Computed values

Within PBEsol, InCuTeS (Cc) is found to have a volume of 24.8 Å³/atom.
Within GFN1-xTB (tight binding), B3As2N (Cmc2_1) is found to have a volume of 10.4 Å³/atom.
WGe2 (I4/mmm) was studied in rSCAN (remark: doubtful: it includes the strain energy of another functional's geometry), where its formation energy equals 0.12 eV/atom.
SnTi4C2Se (P-6m2) (on the lattice of Zr4SnC2Se) was studied in r²SCAN, where its phonon-limited resistivity at 300 K equals 65.9 μΩ cm.
Within r2SCAN+D3(BJ), SnVS3Te (P3m1) is found to have a calculated band gap of 0.00 eV.
V2Mn3O8 (P-1) (on the lattice of Zn3V2O8) was studied in HSE06 (remark: without LO-TO splitting), where its highest zone-center phonon frequency equals 914 cm-1.
Measurements on K2CdSnS4 (monoclinic) at ambient pressure find a band gap of 2.2 eV. Within HSE06, K2CdSnS4 (I-42m) (at 4.5 GPa) is found to have a calculated band gap of 3.40 eV.
PbSnSi2O8 (Cmmm) was studied in PBEsol, where its formation energy equals -1.91 eV/atom.
Within N12, MnCaF6 (R-3m) (on the lattice of SrMnF6) (remark: without LO-TO splitting) is found to have a highest zone-center phonon frequency of 606 cm-1.
NiB4 (R-3m) (-2% biaxial strain in the (0001) plane) was studied in PBEsol+DMFT, where its largest lasting moment of a d shell in the paramagnet equals 0.000 μB, its largest instantaneous moment of a d shell equals 1.046 μB and its mass enhancement of the quasiparticles equals 1.061.
SnCu2Ni (Amm2) was studied in PET-OMat-S (machine-learned potential), where its lowest optical phonon at the zone centre (negative if imaginary) equals 81.46 cm⁻¹.
Within PET-OMat-S (machine-learned potential), WV4 (I4/m) is found to have an elastic constant C44 of 19.39 GPa, a Poisson's ratio (Hill average) of 0.426, a longitudinal speed of sound in a polycrystal of 4.968 km/s, a transverse speed of sound in a polycrystal of 1.787 km/s and an elastic Debye temperature of 250.8 K.
Within r2SCAN+SOC, BiFrN2 (Fd-3m) (on the lattice of FrNbN2) is found to have a calculated band gap of 0.00 eV.
Within r2SCAN+rVV10, CdGe2SeTe2 (P3m1) is found to have a formation energy of -0.20 eV/atom.
Within r²SCAN, TiSi3C4 (P3m1) (at 7.5 GPa) (remark: without LO-TO splitting) is found to have a highest zone-center phonon frequency of 908 cm-1.
ferroelectric NaNO2 (at 2.5 GPa) was studied in PBEsol, where its longest distance from O to its first shell of neighbours equals 1.265 Å and its change in volume equals -7.784 %.
Within HSEsol, GaHg2CuTe4 (I-42m) is found to have a calculated band gap of 0.62 eV.
ScCoIr2B2 (Cccm) (+1% biaxial strain in the (010) plane) was studied in HSE03, where its calculated band gap equals 0.00 eV.
Within PBEsol, AlCu2Nb (P4mm) is found to have a calculated band gap of 0.00 eV.
Co4MnY (F-43m) was studied in LDA+U+SOC, where its calculated band gap equals 0.00 eV.
Within HSE06, RhAuS2 (R-3m) is found to have a lowest optical phonon at the zone centre (negative if imaginary) of 86.44 cm⁻¹.
NaIrSe2 (R-3m) was studied in GAM, where its volume equals 21.7 Å³/atom.
ScCeSi (I4/mmm) (-2% biaxial strain in the (001) plane) was studied in SevenNet-0 (machine-learned potential) (remark: without LO-TO splitting), where its highest zone-center phonon frequency equals 231 cm-1.
In4NPAs2 (R3m) was studied in PBEsol, where its formation energy equals 0.01 eV/atom.
Within PBEsol, HgBaNaAs (F-43m) is found to have a mean electron effective mass of 0.17 m_e.
Within PBEsol, BVO4 (I41/amd) is found to have a formation energy of -2.26 eV/atom.
Experiment gives KZnF3 (Pm-3m) at ambient pressure a refractive index of 1.53 (at 589 nm). Within HSE06+BSE, perovskite KZnF3 (Pm-3m) (at 10 GPa) is found to have a binding energy of the lowest direct exciton of 1.588 eV, an energy of the lowest bright exciton of 7.789 eV and a refractive index at 589 nm with excitons of 1.562.
Within PBEsol, K2CaMgP2 (P-4m2) is found to have an elastic constant C33 of 47.85 GPa, an elastic constant C44 of 11.31 GPa, a Poisson's ratio (Hill average) of 0.261, a longitudinal speed of sound in a polycrystal of 5.018 km/s, a transverse speed of sound in a polycrystal of 2.855 km/s and an elastic Debye temperature of 313.9 K.
Within PET-OMAD-S (machine-learned potential), AgCuNb4 (P4mm) is found to have a highest zone-centre vibration of the computed cell of 222.3 cm⁻¹ and an energy of mixing from Nb2Cu and Nb2Ag in the P4/nmm structure of 7.501 meV/atom.
Measurements on unstrained SnS (Pnma) find a volume of 24.19 Å³/atom (diffraction). α-SnS (Pnma) (+1% biaxial strain in the (100) plane) was studied in PBEsol (remark: doubtful: it relaxed to a cell whose proportions differ from the given one's by over 8%), where its volume equals 23.8 Å³/atom.
AlVTa2N2 (P4/nmm) was studied in PET-MAD-S 1.6 (machine-learned potential), where its shear modulus (Hill average) equals 119.8 GPa, its Young's modulus (Hill average) equals 308.7 GPa, its elastic constant C11 equals 429.4 GPa, its elastic constant C12 equals 227.7 GPa, its elastic constant C13 equals 170.5 GPa and its elastic constant C33 equals 273.1 GPa.
Within r²SCAN, Cu2CdTiS4 (I-42m) (-1.5% uniaxial strain along [100], other dimensions held) is found to have a mean distance to the nearest neighbour of 2.315 Å, a shortest distance from Ti to its first shell of neighbours of 2.284 Å and a longest distance from Ti to its first shell of neighbours of 2.284 Å.